Calculated properties

r2SCAN meta-GGA predicts that Ca<sub>2</sub>OTe (P4/nmm) has an electron effective mass of 0.36 m_e.
HSE12s gives ZrMoSi4C6 (Pmm2) a volume of 11.5 Å³/atom.
DFT-LDA gives H<sub>6</sub>Na<sub>2</sub>Pd (Fm-3m) a static dielectric constant of 7.5.
SevenNet-l3i5+D3(BJ) (machine-learned potential) gives LiO<sub>4</sub>PZn (I-4) (remark: without LO-TO splitting) a highest zone-center phonon of 980 cm-1.
GGA-PBEsol predicts that Ca4Cl5F3 (Pm) has a formation energy of -2.96 eV/atom.
r2SCAN+SOC predicts that Ag<sub>3</sub>CuIn<sub>2</sub> (Pm) has a computed band gap of 0.00 eV.
GGA-PBEsol predicts that Ba2Zn2OSe2F2 (I4/mmm) has an elastic constant C13 of 47.08 GPa, an elastic constant C33 of 74.56 GPa, an elastic constant C44 of 28.01 GPa, a Poisson's ratio (Hill average) of 0.320, a longitudinal speed of sound in a polycrystal of 4.164 km/s and a transverse speed of sound in a polycrystal of 2.143 km/s.
DFT-LDA gives CoFe<sub>2</sub> (P-3m1) a formation energy of 0.03 eV/atom.
r2SCAN-L predicts that Ti4IrRh (P4/mmm) has a volume of 15.4 Å³/atom.
HSE06 hybrid DFT predicts that Al<sub>2</sub>Ir<sub>6</sub>Zn<sub>3</sub>Zr (Immm) has a volume of 14.1 Å³/atom.
HISS gives B6PAs3Sb2 (P3m1) a computed smallest direct gap of 2.240 eV.
SevenNet-0 (machine-learned potential) gives Y2Fe2Ga (Immm) (remark: doubtful: it relaxed to a cell whose proportions differ from the given one's by over 8%) a shear modulus (Hill average) of 23.07 GPa, a Young's modulus (Hill average) of 63.19 GPa, a Poisson's ratio (Hill average) of 0.370, a longitudinal speed of sound in a polycrystal of 4.169 km/s, a transverse speed of sound in a polycrystal of 1.895 km/s and an elastic Debye temperature of 240.2 K.
HSE06 hybrid DFT gives BFe (Cmcm) (+2.25% shear strain between [100] and [001]) (remark: doubtful: the cell isn't fully relaxed) a density of states within about 0.2 eV of the Fermi level of 0.317 states/eV per atom, a spin polarisation near the Fermi level of -4.60 %, a largest spin moment on one atom of 2.904 μB, an energy relative to the unstrained cell of 1.998 meV/atom and a shear stress of 3.739 GPa. In experiments on unstrained BFe (Pnma), the ordered moment is 1.1 μB (for Fe, 4 K, magnetisation).
LAK predicts that CuGaNiRu (F-43m) has a density of states within about 0.2 eV of the Fermi level of 0.942 states/eV per atom and a mean Fermi velocity of 3.270 10⁵ m/s.
GGA-PBEsol predicts that HfPtRu<sub>4</sub> (F-43m) has a volume of 15.2 Å³/atom.
r2SCAN meta-GGA predicts that AlB2-type TaB2 (P6/mmm) has a resistivity times mean free path, ρλ (along c) of 5.545 10⁻¹⁶ Ω m².